When Zn2Y (Imma) is measured, the formation enthalpy is -143.8 kJ/mol (powder, 298 K, zinc vapour pressure by dew point). We ran DFT (PBE) on Zn2Y in Imma, no. 74 and found that its formation enthalpy is -0.42 eV/atom.

We ran r2SCAN+rVV10 on InBa2SbSe5 in Cmc21, no. 36 and found that its formation enthalpy is -1.40 eV/atom.

When Sr3CeS7 in Imm2 is calculated with r2SCAN+rVV10, the formation enthalpy is -1.92 eV/atom.

As measured, Nb2N (phase not stated) has a formation enthalpy of -59.9 kcal/mol (298 K). We ran DFT (r2SCAN) on Nb2N in Pnnm, no. 58 (non-spin-polarized) and found that its formation enthalpy is -1.01 eV/atom.